crystal  symmetry  system  method  remark  result  experiment
CoNi3Ge2Si2  Pm, no. 6  +1.5% biaxial strain in the (001) plane  PBEsol  -  longest distance from Ni to its first shell of neighbours 2.909 Å; strain normal to the (001) plane -1.477 %  -
MgCu2-type LaAl2  -  -  PW91  -  calculated band gap 0.00 eV  band gap = 0 eV (a metal, no gap)
Pt2NiCu9  P4/mmm, no. 123  -  optB86b-vdW  doubtful: it includes the strain energy of another functional's geometry  energy of formation -0.08 eV per atom  -
Bi3SbTe6  -  two-dimensional structure, +2% uniaxial strain along a shortest lattice vector  r2SCAN  -  energy relative to the unstrained cell 1.998 meV/atom; uniaxial stress, positive in tension 1.024 N/m  -
TiW2  Fmmm, no. 69  -  PET-MAD-S 1.6 (machine-learned potential)  -  volume 16.1 Å³ per atom  -
Cd2PbP2  P-4m2, no. 115  -  PET-MAD-S 1.6 (machine-learned potential)  -  bulk modulus 61 GPa  -
spinel MnIn2O4  -  -  r2SCAN  -  largest spin moment on one atom 4.084 μB  -
Si  C2/m, no. 12  -  modified Tersoff (force field)  -  elastic Debye temperature 469.8 K  Si (phase not stated): Debye temperature = 645 K (low temperature limit)
BaTiF6  P2/m, no. 10  -  revPBE  doubtful: it includes the strain energy of another functional's geometry  energy of formation -3.02 eV per atom  -
Cs6FeCoO5  Cm  -  PBE+U  -  energy of formation -1.40 eV per atom  -
C15 CaPd2  Fd-3m  at 3 GPa  PBE  -  lattice constant a 7.664 Å; density 7.464 g/cm³; mean distance to the nearest neighbour 2.866 Å; shortest distance from Ca to its first shell of neighbours 3.177 Å; longest distance from Ca to its first shell of neighbours 3.319 Å; change in volume -2.938 %  CaPd2 (C15 Cu2Mg type, Fd-3m) at ambient pressure: a = 7.665 Å
NaPF4  Cmcm  on the lattice of NaBF4  r2SCAN  -  hole mass (harmonic mean over directions) 2.606 m_e  -
WRu  P4/mmm, no. 123  -  LDA (VWN)  -  density of states within about 0.2 eV of the Fermi level 0.991 states/eV per atom; mean Fermi velocity 6.021 10⁵ m/s  -
KLaTi2O6  Fm-3m  -  LDA+U  -  volume 11.5 Å³ per atom  -
WSiC2  Cm, no. 8  -  PBEsol  -  energy of formation 0.29 eV per atom  -
ordered W0.5Mo0.5SeTe  P3m1, no. 156  -  HSE06@PBE  -  calculated smallest direct gap 1.219 eV  -
BaSrZr2O6  Amm2  +3% biaxial strain in the (010) plane  PBEsol  -  calculated smallest direct gap 3.143 eV  -
ordered Cd0.5Zn0.5Ga2O4  F-43m, no. 216  -1.2% uniaxial strain along [110]  PBEsol  -  energy relative to the unstrained cell 0.976 meV/atom; uniaxial stress, positive in tension -2.231 GPa  -
LiY3Pd2Cd2  R-3m  -  revPBE  -  energy of formation -0.32 eV per atom  -
TiS2  P-3m1, no. 164  +3% biaxial strain in the (0001) plane  r2SCAN+rVV10  -  volume 20.1 Å³ per atom  unstrained TiS2 (P-3m1): volume = 18.96 Å³/atom (diffraction)
ordered InGa0.5Al0.5O3  Cm, no. 8  -1% biaxial strain in the (001) plane  PBEsol  -  calculated smallest direct gap 1.503 eV  -
InAl2N3  Cm, no. 8  +1.6% biaxial strain in the (100) plane  PBE  -  mean electron mass 0.21 electron masses  -
ordered Ge0.25Sn0.75O  -  two-dimensional structure  SevenNet-0 (machine-learned potential)  -  energy of formation -1.28 eV per atom  -
ScInN2  P3m1  -  PET-OMAD-S (machine-learned potential)  -  lowest optical phonon at the zone centre (negative if imaginary) 115.3 cm⁻¹  -
Au3Cu3Sn2  Amm2, no. 38  -  LDA  -  volume 16.1 Å³ per atom  -
ordered CdS0.5Se0.5  Amm2, no. 38  -  HSE03  -  calculated band gap 0.48 eV  -
CaPbTi2O6  P4mm  -  PBE  -  volume 13.4 Å³ per atom  -
SrCd2As2  P-3m1  -  PBEsol  -  volume 25.1 Å³ per atom  -
FeRhPtAl  Pmmm  +2% uniaxial strain along [010]  PET-OMat-S (machine-learned potential)  -  energy relative to the unstrained cell 2.906 meV/atom; uniaxial stress, positive in tension 3.365 GPa  -
BiVO4  Cmmm  -  PBEsol  -  lattice constant a 6.979 Å; lattice constant b 7.038 Å; lattice constant c 3.092 Å; density 7.083 g/cm³; mean distance to the nearest neighbour 1.939 Å  BiVO4 (pucherite, Pbcn): density = 6.57 g/cm³ (calculated from X-ray cell)
ordered Cr2Ga0.5In0.5C  P-6m2, no. 187  on the lattice of Cr4GaAlC2  PBEsol  -  mean distance to the nearest neighbour 2.108 Å; mean distance from the In site to its 12 nearest neighbours 2.786 Å  -
MgAl2N2  R-3m  on the lattice of MgIn2N2  PBE  -  calculated band gap 0.34 eV  -